| Formula | Space group | System | Functional | Remark | Result | experimental value |
|---|---|---|---|---|---|---|
| barium gold rhodium phosphide BaAuRhP$_2$ | No. 119 | - | PBEsol | - | bulk modulus 72 GPa | - |
| Hf$_3$Sn$_2$ intermetallic | No. 127 | - | r2SCAN+SOC | - | volume 22 Å³/atom | - |
| La3NbO7 | Pnma | +1.2% biaxial strain in the (100) plane | PET-OMat-S (machine-learned potential) | - | volume 16 Å³/atom | unstrained La3NbO7 (Pnma): volume 14.94 Å³/atom (diffraction) |
| titanium niobium molybdenum silicide Ti$_2$NbMoSi$_4$ | No. 47 | - | HSE06 | - | density of states within about 0.2 eV of the Fermi level 0.359 states/eV per atom | - |
| Hf3Pt | Pm-3n | - | SOGGA | - | calculated band gap 0.0 eV | - |
| Bi$_5$As$_4$Te | No. 71 | - | PET-OMat-S (machine-learned potential) | - | volume 29 Å³/atom | - |
| potassium niobium oxide KNbO$_3$ | No. 99 | +1% biaxial strain in the (110) plane | PBEsol | - | energy relative to the unstrained cell 1.712 meV/atom; mean in-plane stress, positive in tension 2.376 GPa | - |
| MnRhCoAl intermetallic | No. 216 | - | r2SCAN+rVV10 | - | magnetic moment 1.1 μB/atom | - |
| Cs$_6$RbKCu$_4$P$_4$ | No. 8 | - | r2SCAN | - | hole mass (harmonic mean over directions) 1.158 m_e | - |
| hafnium zirconium nitride HfZr$_2$N$_2$ | No. 71 | - | r2SCAN | - | density 8.966 g/cm³; mean distance to the nearest neighbour 2.256 Å; lattice constant a 3.239 Å; lattice constant b 4.532 Å; lattice constant c 9.813 Å; mean distance from the Zr site to its 4 nearest neighbours 2.270 Å | - |
| TlInB2O6 | R-3 | -2% biaxial strain in the (11-20) plane | PBEsol | - | electron effective mass 0.45 m_e | - |
| Ti$_5$Fe$_4$Ir intermetallic | No. 123 | - | r2SCAN+rVV10 | doubtful | formation energy -0.4 eV/atom | - |
| barium tin titanium oxide Ba$_2$SnTiO$_6$ | No. 225 | - | G0W0+BSE | - | binding energy of the lowest direct exciton 0.736 eV; refractive index at 589 nm with excitons 2.293 | - |
| barium chromium oxide BaCr$_2$O$_5$ | No. 59 | +3% uniaxial strain along [001] | HSE06 | - | longest distance from O to its first shell of neighbours 1.996 Å; mean transverse strain -0.681 % | - |
| Pd5Al | Pmmn | - | r2SCAN | - | elastic Debye temperature 272.6 K | - |
| YTi2N3 | I4/mmm | +1% biaxial strain in the (001) plane | PBEsol | doubtful: the average over energy may be far from the value at the Fermi level itself, and can even change the other way | density of states within about 0.2 eV of the Fermi level 0.404 states/eV per atom | - |
| Rb4ZrTiAs4 | I222 | on the lattice of Rb4ZrTiSb4 | r2SCAN | - | calculated smallest direct gap 0.818 eV | - |
| CO2 | Pbcn | at 1 GPa | vdW-DF2 | - | volume 14 Å³/atom | CO2 (Pa-3) at ambient pressure: volume 14.82 Å³/atom (150 K, diffraction) |
| HfZr$_2$S$_3$Se$_3$ | No. 146 | - | LDA | - | electron effective mass 0.55 m_e | - |
| Cs5KBi2 | P-6m2 | - | r2SCAN | - | volume 56 Å³/atom | - |
| Sn4ZnSe2Te3 | R3m | - | evGW0@r2SCAN | - | calculated smallest direct gap 0.869 eV | - |
| kaliochalcite (KH$_3$Cu$_2$S$_2$O$_{10}$) | - | - | SevenNet-0 (machine-learned potential) | - | formation energy -1.2 eV/atom | - |
| B1 BaO | - | - | AM05 | - | electron effective mass 0.48 m_e | BaO (phase not stated): electron mass 0.86 m_e (500 to 700 K, polaron, Hall mobility) |
| barium palladium oxide BaPd$_2$O$_4$ | No. 11 | - | mBEEF | doubtful: it includes the strain energy of another functional's geometry | formation energy -1.3 eV/atom | - |
| Eu2SnSeTe2 | Imm2 | - | SCAN+rVV10 | - | largest spin moment on one atom 6.649 μB | - |
| Ga2ScAl3N4P2 | Cm | - | PBEsol | - | volume 14 Å³/atom | - |
| B4P3As | R3m | - | GFN1-xTB (tight binding) | - | lowest optical phonon at the zone centre (negative if imaginary) 127.4 cm⁻¹ | - |
| InAl$_3$As$_2$Bi$_2$ | No. 156 | - | rMS-RPBEl | - | formation energy -0.1 eV/atom | - |
| strontium tungsten oxide Sr$_3$WO$_6$ | No. 12 | +1% biaxial strain in the (010) plane | SevenNet-l3i5 (machine-learned potential) | - | volume 16 Å³/atom | - |
| Eu2CdAsSb | Cmc21 | - | PBEsol | - | spin polarisation near the Fermi level 97.53 %; largest spin moment on one atom 6.597 μB | - |
| C$_4$H$_{12}$F$_4$O$_2$S$_2$Pb$_2$ | No. 2 | at 4.5 GPa | LDA | - | calculated smallest direct gap 3.660 eV | - |
| CaZrTeO$_6$ | No. 149 | - | PBEsol | - | elastic constant C33 100.9 GPa; elastic constant C44 40.16 GPa; Poisson's ratio (Hill average) 0.297; longitudinal speed of sound in a polycrystal 5.819 km/s; transverse speed of sound in a polycrystal 3.129 km/s; elastic Debye temperature 435.0 K | - |